| Compound | Functional | Volume per atom [Å3/atom] | lab value |
|---|---|---|---|
| calcite-type InBO3 | WC | 10 | volume 10.36 Å³/atom (296 K, diffraction) |
| orthorhombic TiBaO3 | PBEsol | 13 | volume 12.85 Å³/atom (diffraction) |